Calculated properties

formula; space group; system; functional; calculated band gap [eV]; observed
europium cobalt phosphide EuCo2P2; I4/mmm; -; DFT-PBEsol; 0.00; band gap = 0 eV (a metal, no gap)
WMo4S4Se6; Cm; 2D form, 1 ML; HSE06+D3(BJ); 2.09; -